{"compound": "VRh", "space_group": "Cmmm, #65", "method": "WC", "DOS within ~0.2 eV of E_F [states/eV per atom]": 0.845, "⟨v_F⟩ [10⁵ m/s]": 2.694}
{"compound": "ordered Sn0.1Si0.3Ge0.6", "space_group": "Cm, #8", "method": "CAM-B3LYP", "volume per atom [Å³/atom]": 23}
{"compound": "BaMnGe", "space_group": "P4/nmm, #129", "system": "at 4 GPa", "method": "SevenNet-l3i5 (machine-learned potential)", "remark": "doubtful: it relaxed to a cell whose proportions differ from the given one's by over 8%; without LO-TO splitting", "highest optical phonon frequency at Γ [cm-1]": 211}
{"compound": "ordered Sn0.25Si0.75", "space_group": "Pmmn, #59", "system": "-0.75% biaxial strain in the (010) plane", "method": "hybrid DFT (HSE06)", "volume per atom [Å³/atom]": 23}
{"compound": "AlP", "space_group": "P4_2/mnm, #136", "system": "+3% biaxial strain in the (100) plane", "method": "RS-DDH", "theoretical band gap [eV]": 2.2, "experiment": "unstrained AlP (F-43m): band gap 2.45 eV (300 K, indirect)"}
{"compound": "Ag4SiGeTe6", "space_group": "Cm, #8", "method": "WC", "theoretical band gap [eV]": 0.0}
{"compound": "ordered Cd0.25Zn0.75S", "space_group": "R3m, #160", "system": "at 6 GPa", "method": "PET-MAD-S 1.6 (machine-learned potential)", "volume per atom [Å³/atom]": 19}
{"compound": "Cs2SnHgBr6", "space_group": "R-3", "method": "DFT (r2SCAN)", "volume per atom [Å³/atom]": 37}
{"compound": "YTiGe", "space_group": "P4/nmm", "method": "r²SCAN+SOC", "volume per atom [Å³/atom]": 21, "experiment": "volume 20.85 Å³/atom (diffraction)"}
{"compound": "Nb3B4", "space_group": "Immm, #71", "method": "DFT (PBEsol)", "volume per atom [Å³/atom]": 10, "experiment": "volume 10.97 Å³/atom (diffraction)"}
{"compound": "AgSn2", "space_group": "R-3m, #166", "method": "MACE-MPA-0 (machine-learned potential)", "remark": "doubtful", "ΔH_f [eV per atom]": 0.0}
{"compound": "Sc4Fe3Ru", "space_group": "Im-3m, #229", "method": "DFT (PBEsol)", "bulk modulus B [GPa]": 116}
{"compound": "Mg2AgInSe4", "space_group": "I-42m, #121", "system": "+0.75% biaxial strain in the (100) plane", "method": "hybrid DFT (HSE06)", "volume per atom [Å³/atom]": 27}
{"compound": "ZrRh2Au", "space_group": "P4/mmm, #123", "method": "TM", "ΔH_f [eV per atom]": -0.7}
{"compound": "γ-TiCu", "space_group": "P4/nmm", "system": "+3% biaxial strain in the (110) plane", "method": "hybrid DFT (HSE06)", "volume per atom [Å³/atom]": 15, "experiment": "unstrained TiCu (P4/nmm): volume 14.22 Å³/atom (diffraction)"}
{"compound": "Fe2NiPb", "space_group": "F-43m, #216", "method": "DFT (r2SCAN)", "remark": "without LO-TO splitting", "highest optical phonon frequency at Γ [cm-1]": 216}
{"compound": "TiNbSi2As2", "space_group": "P4mm", "method": "hybrid DFT (HSE06)", "theoretical band gap [eV]": 0.0}
{"compound": "Ga2Sb", "space_group": "P63/mmc", "method": "hybrid DFT (HSE06)", "min. optical phonon freq. at Γ (imag. as negative) [cm-1]": -30.03}
{"compound": "ordered RuGe0.4Si0.6", "space_group": "P4/mmm, #123", "method": "WC", "theoretical band gap [eV]": 0.0}
{"compound": "InB3As2SbP", "space_group": "Pm", "method": "DFT (r2SCAN)", "min. optical phonon freq. at Γ (imag. as negative) [cm-1]": 67.35}
{"compound": "TiPdCu", "space_group": "I4mm, #107", "method": "DFT (PBEsol)", "⟨ρλ⟩ (orientational average) [10⁻¹⁶ Ω m²]": 14.12, "basal-plane ρλ [10⁻¹⁶ Ω m²]": 12.78, "(ρλ)_c [10⁻¹⁶ Ω m²]": 17.88, "Poisson's ratio (Voigt–Reuss–Hill average)": 0.366}
{"compound": "hcp Ru", "space_group": "P6_3/mmc, #194", "system": "+3% uniaxial strain along [11-20], other dimensions held", "method": "hybrid DFT (HSE06)", "theoretical band gap [eV]": 0.0, "experiment": "unstrained Ru (P63/mmc): band gap 0 eV (a metal, no gap)"}
{"compound": "Sc2SeTe2", "space_group": "R-3m, #166", "method": "r²SCAN+rVV10", "remark": "without LO-TO splitting", "highest optical phonon frequency at Γ [cm-1]": 271}
{"compound": "ordered Be2Zr0.5Ti0.5", "space_group": "Immm, #71", "system": "-1% biaxial strain in the (001) plane", "method": "hybrid DFT (HSE06)", "DOS within ~0.2 eV of E_F [states/eV per atom]": 0.360, "strain-induced change in total energy [meV atom⁻¹]": 2.377, "average in-plane stress (σ_xx + σ_yy)/2 (tensile > 0) [GPa]": -3.152}
{"compound": "Ga2AlSb2As", "space_group": "Imm2", "method": "DFT (PBEsol)", "theoretical band gap [eV]": 0.5}
{"compound": "ordered Cd0.2Mg0.8O", "space_group": "I-4m2, #119", "method": "DFT (PBEsol)", "remark": "without LO-TO splitting", "highest optical phonon frequency at Γ [cm-1]": 634}
{"compound": "B20 RuGe", "system": "+0.5% uniaxial strain along [110]", "method": "DFT (PBEsol)", "remark": "without LO-TO splitting", "highest optical phonon frequency at Γ [cm-1]": 301}
{"compound": "Ba2Ga", "space_group": "I4/mmm, #139", "method": "DFT (PBEsol)", "bulk modulus B [GPa]": 16}
{"compound": "Li2CdSiSe4", "space_group": "I-4, #82", "system": "-1.6% uniaxial strain along [100]", "method": "r²SCAN50", "theoretical band gap [eV]": 5.9}
{"compound": "La2FeAlO6", "space_group": "I4/m, #87", "system": "+3% biaxial strain in the (001) plane, other dimensions held", "method": "hybrid DFT (HSE06)", "remark": "not the ground state; without LO-TO splitting", "highest optical phonon frequency at Γ [cm-1]": 700}
{"compound": "Ga4SeSTe4", "space_group": "P1, #1", "method": "MACE-MPA-0 (machine-learned potential)", "volume per atom [Å³/atom]": 31}
{"compound": "CoMn3Ni4", "space_group": "P4/mmm, #123", "method": "PBEsol+SOC", "remark": "not the ground state", "magnetic moment [μ_B/atom]": 1.0}